First-principles data

Within r2SCAN, Ga6PAs5 (P31m, No. 157) is found to have an a-axis length of 6.872 angstrom and a cell parameter along the c axis of 6.543 angstrom.
Within HSE06, a neutral Mg-on-Ca antisite defect (site 2 of 2) in Ca4Mg3H14 (P31m, No. 157) (63-atom supercell, elemental reference states) (remark: doubtful: it includes the strain energy of another functional's geometry) is found to have a ΔEf of 1.7 eV.
The (100) surface of YTi2Co2 (I4/mmm) (16.4 Å film) was studied in BEEF-vdW (remark: doubtful: it includes the strain energy of another functional's geometry), where its surface energy equals 1.9 J/m².
Within PBEsol, a W atom occupying a Ca lattice site in powellite (CaMoO4) (substituted fraction x = 1/4) (remark: doubtful: it relaxed to a cell whose proportions differ from the given one's by over 8%) is found to have a net spin magnetization integrated over the cell of 1.405 Bohr magnetons and a largest atomic spin magnetic moment of 0.699 Bohr magnetons.
The (100) facet of LaRhGeO (P4/nmm, No. 129) (d_slab = 4.1 Å) was studied in MACE-MPA-0 (machine-learned potential), where its surface energy equals 1.1 J/m².
Within MACE-MPA-0 (machine-learned potential), BaPb2SrO4 (Cmmm, No. 65) is found to have an incompressibility of 80 GPa.
Within HSE06, Y4RuIr (C2/c) is found to have a mean density of states in a window of roughly ±0.4 eV centred on EF of 0.627 states/eV per atom.
Within r2SCAN+D3(BJ), ordered SnS1.2Se0.8 (P3m1, No. 156) is found to have an a-axis length of 3.727 angstrom and a cell parameter along the c axis of 30.29 angstrom.
Within HSE06, a neutral P vacancy (3-fold site) in Al3BN2P2 (P3m1, No. 156) (32-site supercell) is found to have a mean density of states in a window of roughly ±0.4 eV centred on EF of 0.092 states/eV per atom.
Hf8C2N3 (C2/m, No. 12) was studied in LDA (remark: doubtful: it includes the strain energy of another functional's geometry), where its enthalpy of formation equals -1.4 eV per atom.
The (11-20) facet of Cs5CuBi2 (R-3m, No. 166) (d_slab = 9.7 Å) was studied in r2SCAN, where its ionisation energy equals 2.1 eV.
A neutral Cu vacancy (next to 2 Cu, 4 In and 6 Ni) in Ni5Cu3In4 (P2/m, No. 10) (24-site supercell) was studied in r2SCAN-L, where its mean density of states in a window of roughly ±0.4 eV centred on EF equals 0.528 states/eV per atom.
Within PBEsol, an Au atom occupying a Zn lattice site in La2Pt3Zn2 (P2_1/m, No. 11) (substituted fraction x = 1/8) is found to have a mean density of states in a window of roughly ±0.4 eV centred on EF of 0.499 states/eV per atom.
The (100) facet of ordered HgSe0.2Te0.8 (I-4, No. 82) (d_slab = 20.3 Å) was studied in HSE12s, where its ionisation energy equals 5.5 eV.
Within PBEsol, a (100) slab of SrMnRhGe2 (~8 Å thick, outermost Mn replaced by Fe) is found to have a nearest-neighbor distance averaged over all atoms of 2.542 angstrom, a thickness d from the bottommost to the topmost atom of 6.548 angstrom and a dNN between a substituted site and the rest of the film of 2.343 angstrom.
Within r2SCAN, a Bi atom occupying a Nb lattice site in a sheet of NbS2 (substituted fraction x = 1/12) is found to have a vacuum work function of 5.6 eV.
Within r2SCAN, MnGe (P6/mmm) is found to have a mean density of states in a window of roughly ±0.2 eV centred on EF of 0.312 states/eV per atom, a spin polarisation near the Fermi level of -28.06 % and a largest atomic spin magnetic moment of 2.471 Bohr magnetons. Experiment gives MnGe (P213) an ordered moment of 1.81 μB (for Mn, in a model of a helix of constant moment, at 1.8 K, by neutron diffraction, on a powder).
Within r2SCAN+rVV10, a neutral Te vacancy (site 2 of 3) in W2V2S5Te3 (P3m1, No. 156) (36-atom supercell, elemental reference states) (remark: doubtful: it includes the strain energy of another functional's geometry) is found to have a ΔEf of 1.8 eV.
Within PBEsol+D3(BJ), a Cl atom occupying a Te lattice site (site 1 of 3) in MgCd5Te6 (P-4m2, No. 115) (substituted fraction x = 1/12) (remark: doubtful: it includes the strain energy of another functional's geometry) is found to have an energy of substitution of 0.3 eV.
Within BLYP+U+SOC, the (100) surface of DyAu2Al2 (P4/nmm) (4.3 Å film) (remark: doubtful: it includes the strain energy of another functional's geometry) is found to have a surface energy of 0.7 J/m².
Within BEEF-vdW, a neutral Rh-on-Au antisite defect (5-fold site) in Ca2RhAu3Ga4 (P-4m2, No. 115) (30-atom supercell, elemental reference states) (remark: doubtful: it includes the strain energy of another functional's geometry) is found to have a ΔEf of -0.6 eV.
The (001) surface of Ti3MoRh (Cmcm) (4.4 Å film) was studied in r2SCAN, where its vacuum work function equals 4.3 eV.
Within r2SCAN, a neutral Ru-on-Co antisite defect (next to 4 Co, 4 Ru and 4 Ta) in Ta2Ru3Co3 (P4mm, No. 99) (32-site supercell) is found to have a mean density of states in a window of roughly ±0.4 eV centred on EF of 1.012 states/eV per atom.
Lu4PdPt3Si4 (C2, No. 5) was studied in PET-MAD-S 1.6 (machine-learned potential), where its incompressibility equals 117 GPa.